Computed values

Within r2SCAN+rVV10, BaMgF$_4$ (barium magnesium fluoride) (Cmc2$_1$, no. 36) is found to have an ε(0) of 10.0. When BaMgF4 (Cmc21) is measured, the static permittivity is 10 (film).
Na$_3$ErI$_6$ (C2, no. 5) was studied in r2SCAN+rVV10, where its ε(0) equals 6.2.
Within r2SCAN, with PBEsol+U's ε∞, Gd$_4$Mo$_4$O$_{11}$ (Pbam, no. 55) is found to have an ε(0) of 19.0.
Mg$_2$ZnAs$_2$ (P3m1, no. 156) was studied in DFT (r2SCAN), where its ε(0) equals 26.1.
Within r2SCANh, BaSnGe$_3$O$_9$ (P$\bar{6}$c2, no. 188) is found to have an ε(0) of 8.6. Measurements on BaSnGe3O9 (P-6c2) find a static permittivity of 8.53 (powder, microwave measurement at 14.41 GHz).
Mg$_2$ZnTe$_3$ (Cc, no. 9) was studied in HSEsol, where its ε(0) equals 8.1.
Y$_3$In$_2$Ga$_3$O$_{12}$ garnet was studied in r2SCANh, where its ε(0) equals 12.7.
In2SiO5 (C2/c) was studied in hybrid DFT (HSE06), where its ε(0) equals 10.8.